[DFT-PBEsol] Cu2PtO2 (C2/c, monoclinic): D(E) averaged from about 0.2 eV below to about 0.2 eV above E_F = 0.520 states/eV per atom
[DFT (LDA)] CoNi3SiV3 (Pm): D(E) averaged from about 0.2 eV below to about 0.2 eV above E_F = 1.155 states/eV per atom, spin polarization ratio near the Fermi energy = 11.58 %, highest spin magnetic moment among all atomic sites = 0.395 μ_B
[DFT-PBE] CuBSi (P63/mmc, hexagonal), on the lattice of AuBSi: D(E) averaged from about 0.2 eV below to about 0.2 eV above E_F = 0.169 states/eV per atom
[RPBE] ordered W0.5Mo0.5Ru3 (P-6m2, hexagonal), +2% uniaxial strain along [0001]: D(E) averaged from about 0.2 eV below to about 0.2 eV above E_F = 1.074 states/eV per atom
[DFT-PBEsol] ordered Hf0.5Ti0.5Si (Cmmm, orthorhombic): D(E) averaged from about 0.2 eV below to about 0.2 eV above E_F = 0.476 states/eV per atom
[rev-vdW-DF2] SnReTe4 (P3m1, trigonal): D(E) averaged from about 0.2 eV below to about 0.2 eV above E_F = 0.852 states/eV per atom
[DFT-r2SCAN] NbP (P-6m2): D(E) averaged from about 0.2 eV below to about 0.2 eV above E_F = 0.205 states/eV per atom
[DFT-PBEsol] Ti6PtPd (P4/mmm, tetragonal): D(E) averaged from about 0.2 eV below to about 0.2 eV above E_F = 1.738 states/eV per atom
[DFT-PBE] Ni2FeMo (P4/mmm, tetragonal): D(E) averaged from about 0.2 eV below to about 0.2 eV above E_F = 0.808 states/eV per atom, average Fermi velocity = 3.346 10⁵ m/s, spin polarization ratio near the Fermi energy = -28.11 %, highest spin magnetic moment among all atomic sites = 2.664 μ_B
[DFT-PBE] Y2Zr3Al3 (Amm2, orthorhombic), +1% biaxial strain in the (010) plane: D(E) averaged from about 0.2 eV below to about 0.2 eV above E_F = 0.861 states/eV per atom, elastic strain energy = 0.832 meV atom⁻¹, average in-plane normal stress (+ tensile, − compressive) = 0.589 GPa
[DFT-PBEsol] Pt5Co4Pd (P4/m): D(E) averaged from about 0.2 eV below to about 0.2 eV above E_F = 1.426 states/eV per atom, spin polarization ratio near the Fermi energy = -57.94 %, highest spin magnetic moment among all atomic sites = 1.880 μ_B
[DFT (LDA)] BiMnO3 (P4mm, tetragonal) (remark: doubtful): D(E) averaged from about 0.2 eV below to about 0.2 eV above E_F = 0.153 states/eV per atom
[revTPSS] Ir2PtNiSi4 (Pm), +2.4% biaxial strain in the (100) plane: D(E) averaged from about 0.2 eV below to about 0.2 eV above E_F = 0.166 states/eV per atom
[DFT-r2SCAN] fcc Co, at 10 GPa: D(E) averaged from about 0.2 eV below to about 0.2 eV above E_F = 0.668 states/eV per atom, average Fermi velocity = 5.295 10⁵ m/s, spin polarization ratio near the Fermi energy = -63.72 %, highest spin magnetic moment among all atomic sites = 1.842 μ_B; vs experimental value: Co (cubic close-packed (fcc), nanocrystalline, Fm-3m): ordered moment = 1.8 μB (film, 21.6 nm, for Co, 300 K, SQUID magnetometry)
[LDA (VWN)] LaMnPd (Imma, orthorhombic), on the lattice of LaMnCo: D(E) averaged from about 0.2 eV below to about 0.2 eV above E_F = 1.045 states/eV per atom, spin polarization ratio near the Fermi energy = -42.43 %, highest spin magnetic moment among all atomic sites = 2.707 μ_B
[MS2] HfSnSe2Te2, sheet: D(E) averaged from about 0.2 eV below to about 0.2 eV above E_F = 0.239 states/eV per atom
[DFT-PBEsol] ordered NiS0.5Se0.5 (P-6m2, hexagonal), at 4.5 GPa: D(E) averaged from about 0.2 eV below to about 0.2 eV above E_F = 0.597 states/eV per atom, average Fermi velocity = 3.909 10⁵ m/s
[revPBE+D3(BJ)] hexagonal close-packed La: D(E) averaged from about 0.2 eV below to about 0.2 eV above E_F = 1.770 states/eV per atom, average Fermi velocity = 3.872 10⁵ m/s
[DFT-PBEsol] PdNi3Si4 (Pm, monoclinic): D(E) averaged from about 0.2 eV below to about 0.2 eV above E_F = 0.315 states/eV per atom
[DFT-PBE] Co3Sn2Se2 (R-3m), on the lattice of Co3Sn2S2: D(E) averaged from about 0.2 eV below to about 0.2 eV above E_F = 0.520 states/eV per atom, spin polarization ratio near the Fermi energy = 22.41 %, highest spin magnetic moment among all atomic sites = 0.256 μ_B
[DFT-PBE] cubic perovskite SrNbO3 (Pm-3m) (remark: doubtful): D(E) averaged from about 0.2 eV below to about 0.2 eV above E_F = 0.235 states/eV per atom
[DFT-PBEsol] Co2TlSe2 (I4/mmm, tetragonal): D(E) averaged from about 0.2 eV below to about 0.2 eV above E_F = 0.760 states/eV per atom, spin polarization ratio near the Fermi energy = 18.57 %, highest spin magnetic moment among all atomic sites = 0.728 μ_B, Drude plasma energy ħω_p averaged over directions = 3.614 eV, free-carrier plasma energy in the ab plane = 4.105 eV, ħω_p,c = 2.340 eV; vs experimental value: ordered moment = 0.46 μB (for Co, incommensurate helical structure, moments in ab-plane, neutron diffraction)
[DFT-PBEsol] Ni3ISn2N (R3m, rhombohedral), -1% uniaxial strain along [1-100]: D(E) averaged from about 0.2 eV below to about 0.2 eV above E_F = 0.466 states/eV per atom, elastic strain energy = 0.262 meV atom⁻¹, uniaxial stress (tension positive) = -0.476 GPa
[DFT-r2SCAN] TiTaSiGe (Pmm2), +1% uniaxial strain along [010]: D(E) averaged from about 0.2 eV below to about 0.2 eV above E_F = 0.483 states/eV per atom, elastic strain energy = 0.312 meV atom⁻¹, uniaxial stress (tension positive) = 0.780 GPa
[DFT-r2SCAN] Mn3Ni2AgP3 (Amm2, orthorhombic): D(E) averaged from about 0.2 eV below to about 0.2 eV above E_F = 0.657 states/eV per atom, spin polarization ratio near the Fermi energy = -31.37 %, highest spin magnetic moment among all atomic sites = 3.225 μ_B
[WC] Ge2SbGaTe5 (P3m1), +1.5% biaxial strain in the (0001) plane (remark: doubtful): D(E) averaged from about 0.2 eV below to about 0.2 eV above E_F = 0.258 states/eV per atom
[optB86b-vdW] SiPb (P63/mmc, hexagonal): D(E) averaged from about 0.2 eV below to about 0.2 eV above E_F = 0.582 states/eV per atom
[revPBE] BiFeS3 (R3m), at 4 GPa: D(E) averaged from about 0.2 eV below to about 0.2 eV above E_F = 0.568 states/eV per atom, spin polarization ratio near the Fermi energy = -43.31 %, highest spin magnetic moment among all atomic sites = 1.837 μ_B
[rev-vdW-DF2] InNbS2Se2 (Pm, monoclinic), -0.75% uniaxial strain along [001]: D(E) averaged from about 0.2 eV below to about 0.2 eV above E_F = 0.232 states/eV per atom, elastic strain energy = 0.373 meV atom⁻¹, uniaxial stress (tension positive) = -0.365 GPa
[PW91] NbAl2 (I4/mmm, tetragonal), at 6 GPa: D(E) averaged from about 0.2 eV below to about 0.2 eV above E_F = 0.678 states/eV per atom, average Fermi velocity = 4.674 10⁵ m/s
[optB88-vdW] TaW7 (P2/m): D(E) averaged from about 0.2 eV below to about 0.2 eV above E_F = 0.419 states/eV per atom
[DFT-r2SCAN] Ni2P (P-62m, hexagonal): D(E) averaged from about 0.2 eV below to about 0.2 eV above E_F = 0.567 states/eV per atom